Simulation summary

1. cubic platinum dibismuthide: hybrid DFT (HSE06) computed band gap 0.00 eV [lab value: band gap 0 eV (a metal, no gap)]
2. niobium-tin (space group Pm-3m), sheared by +2.4% between the [001] and [110] axes: DFT-LDA computed band gap 0.00 eV [lab value: unstrained Nb3Sn (phase not stated): band gap 0 eV (a metal, no gap)]
3. In2AlSb3 (space group P3m1): DFT-LDA computed band gap 0.24 eV
4. KFeZr2O6 (space group Amm2): hybrid DFT (HSE06) (remark: not the ground state) computed band gap 2.82 eV
5. gallium phosphide (space group R-3m), biaxially strained by +3.6% in the (0001) plane, cell otherwise fixed: HSE06@PBE computed band gap 1.46 eV [lab value: unstrained GaP (phase not stated): band gap 2.32 eV (77 K, indirect)]
6. tin diselenide, sheet: HSE03 computed band gap 1.25 eV
7. WMoSe2Te2 (space group P3m1): rev-vdW-DF2 computed band gap 0.17 eV
8. Ca3SrS (space group Pm-3m): WC computed band gap 0.00 eV
9. Na2Ga (space group I4/mcm): DFT-LDA computed band gap 0.00 eV
10. alpha2-Ti3Ga, (0001) in-plane biaxial strain of +1.5%: r2SCANh computed band gap 0.00 eV
11. Ga2AlB3P6 (space group P3m1): vdW-DF-C09 computed band gap 0.00 eV
12. PbSb2Te4 (space group R-3m), (0001) in-plane biaxial strain of +1.5%: rev-vdW-DF2 (remark: doubtful: the gap is so narrow that the bands may be crossed or inverted) computed band gap 0.11 eV
13. K2PtC2 (space group P-3m1): GW (G0W0@PBE) computed band gap 1.34 eV
14. cubic perovskite SrNbO3 (space group Pm-3m), (001) in-plane biaxial strain of -1.2%: AM05 computed band gap 0.00 eV
15. InGa5P3As3 (space group Cm), -0.75% biaxial strain in the (001) plane: GW (G0W0@PBE) computed band gap 1.45 eV
16. tetragonal bismuth oxychloride (space group P4/nmm): PBEsol0 computed band gap 4.23 eV [lab value: band gap 3.22 eV]
17. TiSn2S3Se3 (space group P3m1), biaxially strained by -2.25% in the (0001) plane, cell otherwise fixed: hybrid DFT (HSE06) computed band gap 0.63 eV
18. InAl3P2As2 (space group Pmm2): RPBE+D3 computed band gap 1.28 eV
19. WCrO6 (space group P6/mmm), cell parameters taken from WMoO6: DFT (PBEsol) (remark: doubtful) computed band gap 0.00 eV
20. Nb3TiO8 (space group P-43m), cell parameters taken from Hf3TiO8: rSCAN computed band gap 0.00 eV
21. CdNiSeTe (space group Cm): hybrid DFT (HSE06) computed band gap 0.00 eV
22. Na2Sr6BiSbO12 (space group R-3): PBE+D3 computed band gap 1.91 eV
23. GaAl2PAs2 (space group P3m1), at 1 GPa: DFT (r2SCAN) computed band gap 1.62 eV
24. Ag6GaSb (space group Pmm2), uniaxial strain ε = -0.75% along [100]: DFT (r2SCAN) computed band gap 0.00 eV